DFT results

Compound	Space group	Functional	Bulk modulus [GPa]	measured
N3 O1 Zr4	#221	GGA-PBEsol	261	-
LiLa4Zn3	I4/mmm	r²SCAN	42	-
Na6 O9 S2	#225	r²SCAN+rVV10	52	-
Al3 As1 Ca11 Ga8 Mg1 N36 Si12	#1	r²SCAN	170	-
Co4Ga3Sn	Im-3m	r²SCAN+rVV10	180	-
O11 Pb3 Sb3	#201	r²SCAN	126	-
MgTiO3	P21/c	r²SCAN	177	MgTiO3 (R-3): bulk modulus 161 GPa (single crystal, high-pressure single-crystal X-ray diffraction)
silver copper manganese fluoride (Ag₆CuMn₅F₃₆)	#2	r²SCAN+U	33	-
Ge4 S6 Si1	#9	r²SCAN+rVV10	19	-
CuSiO₃ (copper metasilicate)	#2	r²SCAN+U+rVV10	89	-
Cs2 Pd1 S12 Si5	#140	r²SCAN	12	-
sodium palladium carbide (Na₂PdC₂)	#164	r²SCAN+rVV10	51	-
Mn3Pd	Pm-3n	r²SCAN	106	-
B10 Hf2 O2 Rb1 Sc2 Y2	#187	r²SCAN	172	-
palladium gold sulfide (Pd₃AuS₄)	#47	r²SCAN	103	-
V₂O₅ (vanadia)	#1	r²SCAN+rVV10	100	V2O5 (Pmmn): bulk modulus 50 GPa